Simulation summary

FeCo4Ni4 in I4/mmm, no. 139 by DFT-r2SCAN -> volumetric mass density 9.05 g/cm3, energy above the convex hull of competing phases 51 meV per atom, cohesive energy 4.71 eV/atom, DOS at EF 0.96 per eV per atom
SrMnN2 in P2_1/c, no. 14 by DFT-r2SCAN -> modulus of rigidity (G) 28 GPa, Young's modulus 75 GPa
Ti2Ta3W (-121) surface in P-1, no. 2 by DFT-r2SCAN -> surface energy σ 2.51 J/m2
aluminum antimonate (AlSbO4) in I-4, no. 82 by DFT-r2SCAN -> atomic volume 19.1 A^3/atom
Ti3SnC in Pm-3m, no. 221 by DFT-r2SCAN -> largest local moment 0.42 μB, net magnetization 0.00 T, modulus of the electron spin polarization P(EF) 0.00 %, energy advantage of parallel spin alignment over the best alternative arrangement -14 meV per magnetic atom
In2O(PO4) in C2/m by DFT-r2SCAN -> total magnetic moment per atom 0.00 μ_B/atom
Fe3GaSi2 in P212121 by r2SCAN+rVV10 -> largest local moment 1.78 μB, net magnetization 0.74 T, modulus of the electron spin polarization P(EF) 61 %, energy advantage of parallel spin alignment over the best alternative arrangement 38 meV per magnetic atom
TiSn2 (011) surface in Fddd, no. 70 by DFT-r2SCAN -> surface energy σ 0.83 J/m2
ordered Mn5Ge1.5Si1.5 in P-62m, no. 189 by PBEsol+DMFT at 600 K with a fixed double counting, paramagnetic -> DMFT bandgap Eg in the PM phase 0.0 eV, maximum DMFT instantaneous local moment √⟨m_z²⟩ 3.26 μB, largest screened local moment along one axis from paramagnetic DMFT 2.96 μB
silicon phosphide (SiP) in C2/m, no. 12 by DFT-HSE06 -> calculated minimum direct energy gap 1.69 eV; vs measured: SiP (Cmc21): band gap 1.71 eV
W7Cr in Im-3m by DFT-r2SCAN -> largest local moment 0.75 μB, net magnetization 0.04 T, modulus of the electron spin polarization P(EF) 3 %, energy advantage of parallel spin alignment over the best alternative arrangement 17 meV per magnetic atom
KTlSe3 in Cmc21 by DFT-r2SCAN -> atomic volume 30.3 A^3/atom